compound & space group & system & lab value & functional & remark & result \\
\hline
monoclinic CaCdC$_{4}$N$_{4}$S$_{4}$ & C2 & - & - & DFT-HSE06 & - & computed VBM–CBM gap 3.94 eV \\
HfZr4Se10 & P-3m1 & - & - & r²SCAN0 & - & computed VBM–CBM gap 1.89 eV \\
orthorhombic Ga$_{5}$P$_{2}$As$_{3}$ & Imm2 & - & - & DFT-PBEsol & - & longitudinal wave speed c$_{L}$ in a polycrystal 5.313 km s⁻¹; shear sound speed (polycrystalline) 3.102 km s⁻¹; Debye temperature from elastic constants 367.8 K \\
La2PtSi2Ge & Pmm2 & - & - & DFT-PBEsol & - & density of states N(E) averaged over approximately E$_{F}$ ± 0.4 eV 0.496 states/eV per atom; max. Γ phonon freq. (computed cell) 382.4 1/cm; ΔH$_{mix}$ relative to La$_{2}$PtGe$_{3}$ (Pmm2) and La$_{2}$PtSi$_{3}$ (Pmm2) -9.342 meV per atom \\
tetragonal MgCdSi$_{2}$As$_{4}$ & I$\bar{4}$ & - & - & r²SCAN+D3(BJ) & doubtful: it includes the strain energy of another functional's geometry & formation energy per atom -0.30 eV atom⁻¹ \\
Cd5Se4Te & R3m & - & - & r²SCAN+SOC & - & average volume per atom 30.0 Å³ per atom \\
trigonal MgCd$_{3}$Se$_{2}$Te$_{2}$ & P3m1 & under 8 GPa & - & mTASK & - & computed smallest direct gap 2.320 eV \\
rhombohedral Ba$_{2}$LaNbO$_{6}$ & R$\bar{3}$ & +0.8% isotropic strain within the (0001) plane & unstrained Ba2LaNbO6 (C2/m): volume 15.61 Å³/atom (300 K, diffraction) & DFT-r2SCAN & - & average volume per atom 16.3 Å³ per atom \\
orthorhombic Ta$_{2}$FeCoPt$_{4}$ & Cmmm & constrained to the Ta$_{2}$FeCoNi$_{4}$ lattice & - & DFT-PBEsol & without LO-TO splitting & highest-frequency Γ mode without LO–TO splitting 333 1/cm \\
rhombohedral Pb$_{3}$Cd$_{2}$S$_{2}$Se$_{3}$ & R3m & - & - & DFT-r2SCAN & doubtful & lowest optical phonon frequency at Γ (imaginary shown as negative) 33.31 1/cm \\
L10 NiFe & P4/mmm & +3% uniaxial strain along [100] & unstrained NiFe (P4/mmm): volume 11.49 Å³/atom (diffraction) & DFT-r2SCAN & - & average volume per atom 11.3 Å³ per atom \\
Bi2VO5 & Cmc21 & - & - & PET-OMat-S (machine-learned potential) & without LO-TO splitting & highest-frequency Γ mode without LO–TO splitting 804 1/cm \\
Tl2Au4SbBi & Fmmm & - & - & DFT-PBEsol & without LO-TO splitting & highest-frequency Γ mode without LO–TO splitting 121 1/cm \\
orthorhombic Al$_{3}$GaN$_{2}$P$_{2}$ & Cmm2 & - & - & DFT-HSE06 & - & G$_{VRH}$ 74.03 GPa; Young's modulus E in the Hill approximation 186.4 GPa; max. Γ phonon freq. (computed cell) 555.7 1/cm; polycrystalline Poisson's ratio ν (Hill average) 0.259; Vickers hardness (empirical model) 11.18 GPa; longitudinal wave speed c$_{L}$ in a polycrystal 8.253 km s⁻¹ \\
tetragonal RbLiCl$_{2}$ & P4/nmm & uniaxial ε_[001] = +2.4%, ε$_{⊥}$ = 0 & - & DFT-HSE06 & - & computed VBM–CBM gap 5.97 eV \\
trigonal HfZrPtSe$_{6}$ & P3m1 & - & - & HSEsol & - & computed VBM–CBM gap 0.51 eV \\
trigonal Pd$_{2}$Ga$_{2}$Ge & P$\bar{3}$m1 & - & - & DFT-r2SCAN & - & phonon contribution to the basal-plane electrical resistivity at room temperature 14.92 μΩ cm; phonon contribution to the c-axis resistivity at room temperature 35.97 μΩ cm; dimensionless electron–phonon coupling λ$_{el}$-ph 0.452; average distance an electron travels between collisions at room temperature 8.332 nm \\
tetragonal Zr$_{6}$CB$_{5}$ & P4/mmm & - & - & WC & - & density of states N(E) averaged over approximately E$_{F}$ ± 0.4 eV 0.559 states/eV per atom \\
tetragonal LaNi$_{2}$P$_{2}$ & I4/mmm & +2% (001) biaxial strain, out-of-plane dimension fixed & - & DFT-PBEsol & - & (ρλ)_c 12.65 10⁻¹⁶ Ω m²; energy relative to the unstrained structure 12.36 meV per atom; average of the two in-plane principal stresses (tension taken as positive) 6.265 GPa \\
orthorhombic B$_{5}$N$_{3}$PAs & Imm2 & +3% isotropic strain within the (100) plane & - & DFT-PBEsol & - & energy relative to the unstrained structure 26.39 meV per atom; average of the two in-plane principal stresses (tension taken as positive) 15.67 GPa \\
hexagonal ZnS & - & [0001], [1$\bar{1}$00] shear strain component = +2.25% & - & SG4 & - & energy relative to the unstrained structure 0.832 meV per atom; shearing stress (τ) 0.612 GPa \\
orthorhombic SrCaMgPAs & Cmc2$_{1}$ & under 0.5 GPa & - & DFT-HSE06 & - & a-axis lattice constant 4.301 Å; lattice parameter b 16.58 Å; lattice parameter c 7.213 Å; density 3.330 g/cm³; average nearest-neighbor distance ⟨d$_{NN}$⟩ 2.750 Å; minimum first-shell distance around Sr 3.073 Å \\
Sn6SiO8 & F-43m & - & - & DFT-PBEsol & - & G$_{VRH}$ 21.29 GPa; Young's modulus E in the Hill approximation 54.70 GPa; C$_{11}$ 61.46 GPa; C$_{12}$ 32.79 GPa; C$_{44}$ 27.75 GPa \\
Mn2N & P63/mmc & at 4 GPa & - & DFT-HSE06 & - & lowest optical phonon frequency at Γ (imaginary shown as negative) 171.3 1/cm \\
cubic Ba$_{3}$ZnO & Pm$\bar{3}$m & - & - & DFT-r2SCAN & - & lowest optical phonon frequency at Γ (imaginary shown as negative) 18.84 1/cm \\
trigonal CsLaHgBr$_{6}$ & P312 & under 1 GPa & - & DFT-HSE06 & without LO-TO splitting & highest-frequency Γ mode without LO–TO splitting 170 1/cm \\
orthorhombic MgZnTe$_{2}$ & Pmc2$_{1}$ & -1.2% isotropic strain within the (100) plane & - & DFT-HSE06 & - & computed smallest direct gap 2.544 eV \\
trigonal Ba$_{3}$S$_{2}$Se & P$\bar{3}$m1 & - & - & DFT-r2SCAN & without LO-TO splitting & highest-frequency Γ mode without LO–TO splitting 231 1/cm \\
rhombohedral CaNiF$_{6}$ & R$\bar{3}$ & +4.5% strain applied along the [1$\bar{1}$00] axis & - & DFT-HSE06 & - & computed VBM–CBM gap 4.31 eV \\
tetragonal LaBiO$_{2}$S & I4mm & - & - & DFT-PBEsol & - & static dielectric constant ε$_{0}$ 35.9 \\
tetragonal K$_{2}$TlVSe$_{4}$ & I$\bar{4}$2m & under 1 GPa & - & DFT-HSE06 & - & computed VBM–CBM gap 2.13 eV \\
tetragonal Ru$_{2}$InSn & P4/mmm & - & - & BEEF-vdW & - & average volume per atom 17.0 Å³ per atom \\